Computed values

[r²SCAN] W2GaP (P4mm): density = 13.28 g/cm³, mean distance to the nearest neighbour = 2.574 Å, lattice constant a = 3.150 Å, lattice constant c = 5.906 Å, mean distance from the Ga site to its 9 nearest neighbours = 2.716 Å
[PBEsol] ordered In0.125Ga0.375Al0.5N (No. 160): density = 4.953 g/cm³, mean distance to the nearest neighbour = 1.918 Å, lattice constant a = 3.176 Å, lattice constant c = 62.62 Å, mean distance from the N site to its 4 nearest neighbours = 1.951 Å
[r²SCAN] Al2NbC2 (No. 166): density = 4.771 g/cm³, mean distance to the nearest neighbour = 2.091 Å, lattice constant a = 3.104 Å, lattice constant c = 21.38 Å, mean distance from the Al site to its 3 nearest neighbours = 2.048 Å
[PBEsol] DyCsS2 (No. 194): density = 5.362 g/cm³, mean distance to the nearest neighbour = 2.911 Å, lattice constant a = 4.034 Å, lattice constant c = 15.80 Å, mean distance from the Dy site to its 6 nearest neighbours = 2.742 Å [expt.: a = 4.059 Å]
[HSE06] NbAu3SeS2Te (No. 8): density = 7.130 g/cm³, mean distance to the nearest neighbour = 2.458 Å, lattice constant a = 8.317 Å, lattice constant b = 8.828 Å, lattice constant c = 6.060 Å, β of the conventional cell = 92.20 °
[r²SCAN] InNbMg2 (No. 123): density = 5.432 g/cm³, mean distance to the nearest neighbour = 2.994 Å, lattice constant a = 4.234 Å, lattice constant c = 4.372 Å, mean distance from the Nb site to its 12 nearest neighbours = 3.026 Å
[r²SCAN] AlIn3As3N (No. 160): density = 5.394 g/cm³, mean distance to the nearest neighbour = 2.359 Å, lattice constant a = 4.050 Å, lattice constant c = 39.67 Å, mean distance from the N site to its 4 nearest neighbours = 2.267 Å
[PBEsol] CaZnO2 (P4/mmm): density = 4.859 g/cm³, mean distance to the nearest neighbour = 2.262 Å, mean distance from Ca to its 6 nearest neighbours = 2.273 Å, mean distance from Zn to its 6 nearest neighbours = 2.273 Å